DFT results

compound, symmetry, case, theory, formation enthalpy [eV per atom], lab value
Ba1 Ga2 Rh3, P6/mmm, -, DFT (r2SCAN), -0.67, -
N1 Sc1 Ti3, Pm-3m, -, DFT (r2SCAN), -0.71, -
Cr1 O4 Ta1, I4₁md, -, DFT (r2SCAN), -2.85, -
Se1 Si1, Cmc2₁, -, r2SCAN+D4, -0.34, -
Sb1 Sc4 Te3, I4/mmm, -, DFT (r2SCAN), -1.25, -
Ga1 In1 O6 Zn3, R3m, -, DFT (r2SCAN), -1.78, -
SrCu2Ga3, P6/mmm, -, r2SCAN+rVV10, -0.34, -
β-PbO2, P42/mnm, -, r2SCAN+U+rVV10, -1.06, formation enthalpy -274 kJ/mol (298 K)
YB2C2, P4/mbm, -, r2SCAN+rVV10, -0.56, -
LaCuZn, P-62m, -, DFT (r2SCAN), -0.26, -
B36 Sc8 Ta1 Ti9, R-3m, -, DFT (r2SCAN), -1.02, -
As1 Cu1 O1 Sm1, P4/nmm, -, hybrid DFT (HSE06), -1.78, -
CdInPS, R3m, -, HSE06+D3, -0.51, -
rosiaite-type MnSb₂O₆, -, -, DFT (r2SCAN), -1.65, -
Ca1 Cd4 O5, P-6m2, -, DFT (r2SCAN), -1.59, -
Au2 Th1, P6/mmm, -, DFT (r2SCAN), -0.78, -
D1a TiCu₄, -, -, DFT (r2SCAN), -0.08, "TiCu4 (Pnma): formation enthalpy -27.65 kJ/mol, or -0.05731 eV/atom (calorimetry)"
Al6 Be1 N12 Zr24, Amm2, without spin polarization, DFT (r2SCAN), -1.18, -
LaIr2P, Cmcm, -, DFT (r2SCAN), -1.07, -
AsTeSe2, P1, -, vdW-DF-cx, 0.03, -
Nb3CP, Cmcm, -, DFT (r2SCAN), -0.83, -
Co2CrIn, Fm-3m, -, DFT (r2SCAN), 0.20, -
Cu1 S3 Ta1, Pnma, -, HSE06+D3, -0.85, -
Ag1 In3 Zr4, I4/mmm, -, DFT (r2SCAN), -0.33, -
Ti2Sn3, Cmce, -, DFT (r2SCAN), -0.30, -
In8As7N, F-43m, -, r2SCAN+rVV10, -0.25, -
Bi1 In1 O8 Ta2, P2/c, -, DFT (r2SCAN), -2.52, -
Bi3 Ir1 O7, Cmcm, -, DFT (r2SCAN), -1.14, -
Al1 Ca3 Ga3, C2/m, -, DFT (r2SCAN), -0.52, -
spherocobaltite (CoCO₃), -, -, r2SCAN+U, -1.52, formation enthalpy -723 kJ/mol
Ba3 O5 Si1, I4/mcm, -, r2SCAN0, -3.19, -
O4 Ta1 V1, I4₁md, -, DFT (r2SCAN), -2.94, -